r2SCAN meta-GGA predicts that tungsten hemiboride in I4/mcm, no. 140 has a mean atomic volume of 12.2 Å³ per atom. When it is measured, the volume is 12.26 Å³/atom (diffraction).
r2SCAN meta-GGA gives Mg3ZrIr4 in P4/mmm, no. 123 a mean atomic volume of 15.5 Å³ per atom.
r2SCAN meta-GGA gives Ti5Ru3 in P4/mmm, no. 123 a mean atomic volume of 15.1 Å³ per atom.
r²SCAN+U predicts that CaVSi2O6 in C2/c has a mean atomic volume of 11.3 Å³ per atom.
r2SCAN meta-GGA gives Sm2Cu2Cd in P4/mbm, no. 127 a mean atomic volume of 21.9 Å³ per atom.
HSE06+D3 predicts that YVO2(SeO3)2 in Aem2, no. 39 has a mean atomic volume of 12.5 Å³ per atom. In the lab, it shows a volume of 12.89 Å³/atom (298 K, diffraction).
r2SCAN meta-GGA predicts that Mg3HfPt4 in Pmma, no. 51 has a mean atomic volume of 16.2 Å³ per atom.
r2SCAN meta-GGA gives Rb2SiAs2 in Ibam a mean atomic volume of 32.5 Å³ per atom.
r²SCAN+rVV10 predicts that Al4SbAs3 in P-43m, no. 215 has a mean atomic volume of 24.3 Å³ per atom.
r²SCAN+rVV10 predicts that AgCdF3 in Pnma has a mean atomic volume of 14.4 Å³ per atom.
r2SCAN meta-GGA predicts that InZr4Te8 in P-3m1, no. 164 has a mean atomic volume of 36.4 Å³ per atom.
r2SCAN meta-GGA predicts that Ag2MgSiSe4 in I-42m, no. 121 has a mean atomic volume of 25.2 Å³ per atom.
r²SCAN+rVV10 predicts that Ba2CdS3 in Pnma has a mean atomic volume of 27.9 Å³ per atom. As measured, it has a volume of 27.77 Å³/atom (diffraction).
r2SCAN meta-GGA predicts that Zn2MnPd2O8 in C2/m, no. 12 has a mean atomic volume of 10.9 Å³ per atom.
r2SCAN meta-GGA gives VZnAl2 in I4/mmm, no. 139 a mean atomic volume of 14.5 Å³ per atom.
r2SCAN meta-GGA gives ScHf2NbCo8 in R3m, no. 160 a mean atomic volume of 13.4 Å³ per atom.